Calculated properties

Task: estimate the HSE06 hybrid DFT result for Pd6AuCu2Sn3 (space group Pmmm).
Answer: computed VBM–CBM gap 0.00 eV

Q: What does r²SCAN+D3(BJ) give for Se2O (space group C2)?
A: The B0 is 22 GPa.

Task: estimate the rVV10 result for krypton (space group P6_3/mmc).
Answer: computed minimum vertical band gap 6.752 eV
As measured, Kr (Fm-3m) has a band gap of 11.6 eV (exciton series limit in absorption and reflection).

Task: estimate the AM05+SOC result for AuPd2CuSn2 (space group P3m1).
Answer: N(E) within ~0.2 eV of EF 0.335 states/eV per atom

Q: What does MS1 give for AlB2 (space group P6/mmm) (-2% uniaxial strain along [1-100])?
A: The computed VBM–CBM gap is 0.00 eV.

Q: What does revTPSS give for Sc2Hg3Sb4 (space group P-43m) (+3.6% strain applied along the [110] axis) (remark: doubtful: the result may have an error that comes from the set-up or the analysis)?
A: The hole effective mass mh* harmonically averaged over directions is 0.118 m_0.

Task: estimate the HSE06 hybrid DFT result for WRe3P6Sb2 (space group Cm).
Answer: N(E) within ~0.4 eV of EF 0.234 states/eV per atom

Q: What does LAK give for LaLuH2O2S2 (space group Pm) (remark: doubtful: it includes the strain energy of another functional's geometry)?
A: The ΔEf is -2.29 eV atom⁻¹.

Q: What does HSE06 hybrid DFT give for Mg2FeO4 (space group Cmmm) (120° spiral magnetic order)?
A: The magnetic moment is 0.00 μ_B/atom.

Task: estimate the r2SCAN meta-GGA result for L12 PtNi3 (space group Pm-3m).
Answer: N(E) within ~0.2 eV of EF 1.249 states/eV per atom, average electron speed at the Fermi level 2.936 10⁵ m/s, spin polarization near the Fermi level -75.04 % and largest single-site spin moment (m_max) 0.852 μ_B

Task: estimate the r²SCAN+D3(BJ) result for C34H22S4 (space group C2/m).
Answer: hole effective mass mh* harmonically averaged over directions 1.315 m_0

Task: estimate the r2SCAN meta-GGA result for Ge3Se4 (space group C2/m) (biaxially strained by +1.6% in the (010) plane, cell otherwise fixed).
Answer: N(E) within ~0.2 eV of EF 0.359 states/eV per atom, strain-induced change in total energy 3.753 meV/atom and direction-averaged in-plane stress σip (positive for tension) 1.694 GPa

Task: estimate the r2SCAN meta-GGA result for In2Ga3P4Sb (space group Cm) (-1.2% uniaxial strain along [010]).
Answer: unit cell dimension a 13.41 Å, unit-cell parameter b 4.027 Å, unit-cell parameter c 10.00 Å, density 4.794 g/cm³, average distance from each atom to its closest neighbor 2.424 Å and shortest P nearest-neighbour distance 2.366 Å

Q: What does PET-OMat-S (machine-learned potential) give for CdZn6Se7 (space group R3m) (biaxial ε∥ = -0.75%, (0001) plane)?
A: The strain-induced change in total energy is 0.946 meV/atom and the direction-averaged in-plane stress σip (positive for tension) is -0.834 GPa.

Q: What does PBEsol+DMFT give for ZrMnIr (space group Imma) (biaxially strained by +1.5% in the (001) plane, cell otherwise fixed)?
A: The computed VBM–CBM gap is 0.00 eV.

Q: What does DFT (PBEsol) give for Fe6CoSi (space group P4/mmm)?
A: The V/N is 10.8 Å^3/atom.

Q: What does HSE06 hybrid DFT give for Ge4SeS3 (space group Pm) (Pm order with 33% unlike pairs) (remark: doubtful: it includes the strain energy of another functional's geometry)?
A: The energy relative to the Cm ordering is 0.364 meV/atom.

Task: estimate the vdW-DF-cx result for 3R-molybdenum diselenide (+2% strain applied along the [0001] axis).
Answer: CBM effective mass 0.62 m_0
In the lab, MoSe2 (P63/mmc) shows an electron mass of 0.8 m_e (monolayer).

Task: estimate the DFT-LDA result for KNaMnH6 (space group P4/nmm).
Answer: largest single-site spin moment (m_max) 2.875 μ_B and energy relative to the F-43m ordering -13.44 meV/atom

Task: estimate the DFT (PBEsol) result for LaYAl2O6 (space group Imm2).
Answer: density 5.990 g/cm³, average distance from each atom to its closest neighbor 1.979 Å, unit cell dimension a 5.284 Å, unit-cell parameter b 7.464 Å, unit-cell parameter c 5.310 Å and ⟨dNN⟩ (Y site, 5-fold coordination) 2.333 Å

Q: What does LDA (VWN) give for Sr2CuPd3P4 (space group P-4m2)?
A: The N(E) within ~0.2 eV of EF is 0.360 states/eV per atom.

Q: What does HSE06 hybrid DFT give for Mo2TiCrN4 (space group Imma) (remark: doubtful)?
A: The magnetic moment is 0.33 μ_B/atom.

Q: What does MACE-MPA-0 (machine-learned potential) give for Lu2Si2Se7 (space group C2/m)?
A: The B0 is 46 GPa.

Task: estimate the B3LYP result for Ga2TaPO8 (space group Cmmm) (external pressure of 6 GPa).
Answer: computed minimum vertical band gap 3.501 eV

Q: What does r2SCAN meta-GGA give for corundum-type indium oxide (space group R-3c) (-4.5% strain applied along the [1-100] axis) (remark: doubtful)?
A: The hole effective mass mh* harmonically averaged over directions is 1.391 m_0.

Task: estimate the r2SCAN meta-GGA result for Cu5In4 (space group I4/mmm).
Answer: computed VBM–CBM gap 0.00 eV

Q: What does PET-OMat-S (machine-learned potential) give for SrFeAlSe4 (space group P4/nbm) (external pressure of 1 GPa)?
A: The V/N is 26.5 Å^3/atom.

Task: estimate the MACE-MPA-0 (machine-learned potential) result for Ti2Nb4Mo8AlAg (space group C2/m) (+1.6% strain applied along the [100] axis).
Answer: V/N 16.6 Å^3/atom

Task: estimate the HSE06 hybrid DFT result for ZrIr2Si2 (space group I4/mmm).
Answer: computed VBM–CBM gap 0.00 eV

Task: estimate the r2SCAN meta-GGA result for FeIr3 (space group Pm-3m) (biaxial ε∥ = +1.5%, (111) plane).
Answer: magnetic moment 0.00 μ_B/atom

Q: What does r²SCAN+D3(BJ) give for WV2Se4Te2 (space group P3m1) (spins ferromagnetic)?
A: The magnetic moment is 0.23 μ_B/atom.

Task: estimate the DFT (PBEsol) result for MgCdZn2S4 (space group R3m) (biaxial ε∥ = +0.75%, (0001) plane).
Answer: CBM effective mass 0.17 m_0